formula  symmetry  system  lab value  functional  result
PbGeSi4  Cm, monoclinic  -  -  r²SCAN  volume per atom 23.2 Å³/atom
KBiSe2  R3m  at 4.5 GPa  KBiSe2 (R-3m): optical gap = 1.09 eV (at room temperature, by diffuse reflectance, on a powder)  DD-RSH-CAM  computed Eg 1.80 eV